| formula | symmetry | case | method | result | experiment |
|---|---|---|---|---|---|
| GaWCl6 | Pm | - | r²SCAN+D4 | highest magnetic moment on any atom 1.03 Bohr magnetons; net magnetization 0.00 T | - |
| Na3LuBr6 | P2_1/c | - | DFT-PBE | volume 30.4 A^3/atom | - |
| GdGa6 | P4/nbm | - | DFT (r2SCAN) | net magnetic moment μ 0.00 μB/atom | - |
| BiVI5Br | P1 | - | r²SCAN+rVV10 | density 5.33 g/cc; energy above the lowest-energy combination of other phases 31 meV per atom; E_coh per atom 2.68 eV per atom | - |
| Y4CdSi3O13 | P6_3 | - | DFT (r2SCAN) | net magnetic moment μ 0.00 μB/atom | - |
| CsRbO | R3m | - | r²SCAN+rVV10 | computed electronic band gap of an unsupported layer 0.56 eV | - |
| LiLa4AlSi4 | P4/m | - | r²SCAN+rVV10 | density 4.79 g/cc; energy above the lowest-energy combination of other phases 50 meV per atom; E_coh per atom 4.84 eV per atom; N(E_F) 0.36 per eV per atom | - |
| Mn3CrO8 | P2/m | - | r²SCAN+U | highest magnetic moment on any atom 2.60 Bohr magnetons; net magnetization 0.49 T; energy of the lowest non-ferromagnetic order relative to the ferromagnetic state -20 meV per magnetic atom | - |
| TlSr2NiO5 | Ima2 | - | r²SCAN+U | highest magnetic moment on any atom 1.84 Bohr magnetons; net magnetization 0.00 T; energy of the lowest non-ferromagnetic order relative to the ferromagnetic state -70.8 meV per magnetic atom | - |
| LuYO3 | Cm | gap: HSE06, wavelength: 589, thickness: 500 | r²SCAN with independent particles and HSE06's gap | ε_∞ (IPA) 3.85 | - |
| KBaCoF6 | F-43m | - | r²SCAN+U | net magnetic moment μ 0.00 μB/atom | - |
| Cr3Ga | Pm-3n | - | DFT (r2SCAN) | density 6.53 g/cc; E_coh per atom 3.33 eV per atom; N(E_F) 0.41 per eV per atom | - |
| Sr2BiTe2 | Pmn2_1 | - | r²SCAN+rVV10 | density 5.77 g/cc; energy above the lowest-energy combination of other phases 38 meV per atom; E_coh per atom 3.88 eV per atom; N(E_F) 0.00 per eV per atom | - |
| Mn2CrCl6 | Pnnm | - | a study of an altermagnet's splitting in HSE06 (with r²SCAN+U's k-mesh correction) | HSE06-calculated average altermagnetic (AM) splitting of opposite-spin bands 0.129 eV | - |
| CaLa3C | Pm-3m | - | DFT (r2SCAN) | highest magnetic moment on any atom 0.15 Bohr magnetons; net magnetization 0.08 T; Fermi-level spin polarization magnitude 25 %; energy of the lowest non-ferromagnetic order relative to the ferromagnetic state 14.2 meV per magnetic atom | - |
| half-Heusler LiInSn | - | - | DFT (r2SCAN) | volume 25.3 A^3/atom | volume = 24.80 Å³/atom (diffraction) |